[PET-OMat-S (machine-learned potential)] CsYCdSe3 in Cmcm, orthorhombic: volume = 33.0 Å³ per atom [lab value: volume 30.91 Å³/atom (153 K, diffraction)]
[N12] SrMnBi2 in I-4m2, at 3 GPa: volume = 26.0 Å³ per atom [lab value: SrMnBi2 (I4/mmm) at ambient pressure: volume 30.32 Å³/atom (diffraction)]
[DFT (LDA)] Cs2SiF6 in Fm-3m, cubic: volume = 16.4 Å³ per atom [lab value: volume 19.52 Å³/atom (diffraction)]
[MACE-MPA-0 (machine-learned potential)] MnCr2SiSe6 in R3, rhombohedral: volume = 20.4 Å³ per atom
[MACE-MPA-0 (machine-learned potential)] Hf3FeRh2 in P4/mmm, tetragonal, (001)-plane biaxial strain: -1.2%: volume = 16.6 Å³ per atom
[MACE-MPA-0 (machine-learned potential)] V2Cu3Pd3 in Fmmm, orthorhombic: volume = 13.9 Å³ per atom
[DFT-r2SCAN] Al4W5 in P-3m1, trigonal: volume = 15.3 Å³ per atom
[DFT-PBEsol] CrPt9Ag2 in P4/mmm, tetragonal, spins antiparallel between neighbouring (110) planes: volume = 15.0 Å³ per atom
[PET-MAD-S 1.6 (machine-learned potential)] ordered Hf1.5Zr1.5N in R32, rhombohedral: volume = 17.7 Å³ per atom
[rev-vdW-DF2] Bi2Sb2O3 in R-3m, rhombohedral: volume = 20.7 Å³ per atom
[SevenNet-l3i5 (machine-learned potential)] CaGaAsO in P63mc: volume = 19.2 Å³ per atom
[optPBE-vdW] TiNiGe in P-62m, hexagonal, (10-10)-plane biaxial strain: +1.6%: volume = 14.4 Å³ per atom
[rVV10] C4MnNO5 in C2/c: volume = 15.0 Å³ per atom
[DFT-r2SCAN] HfTaO4 in P-421m, tetragonal: volume = 12.1 Å³ per atom
[r2SCAN+D3(BJ)] HI3 in P21/m, monoclinic: volume = 37.6 Å³ per atom
[BLYP] Si2BGe in C2/m, monoclinic (remark: doubtful: a label or description may not fit the structure that was computed): volume = 19.9 Å³ per atom
[DFT-PBEsol] B6AlSb6As in R3m, rhombohedral, at 2 gigapascals: volume = 18.2 Å³ per atom
[PET-MAD-S 1.6+D3(BJ) (machine-learned potential)] C6H10Br2HgN2S4 in P-1, triclinic, at 3 gigapascals: volume = 11.9 Å³ per atom [lab value: C6H10Br2HgN2S4 (P-1) at ambient pressure: volume 14.02 Å³/atom (293 K, diffraction)]
[PET-OMAD-S (machine-learned potential)] ordered Tl2Cd0.5Hg0.5Se2 in P2/m, monoclinic: volume = 28.3 Å³ per atom
[SevenNet-0 (machine-learned potential)] ordered InGa0.5Al0.5O3 in Cm, monoclinic, (010)-plane biaxial strain: -0.5%: volume = 12.2 Å³ per atom
[SevenNet-l3i5 (machine-learned potential)] Ba2SrY3Ag3Sn3 in Imm2, orthorhombic, (100)-plane biaxial strain: +2%: volume = 30.3 Å³ per atom
[MS-PBEl] NbCo4Al in F-43m, cubic: volume = 11.9 Å³ per atom
[PET-OMat-S (machine-learned potential)] Sc2YAlN4 in P4mm, tetragonal: volume = 11.9 Å³ per atom
[DFT-r2SCAN] NiInSn in F-43m, cubic: volume = 19.6 Å³ per atom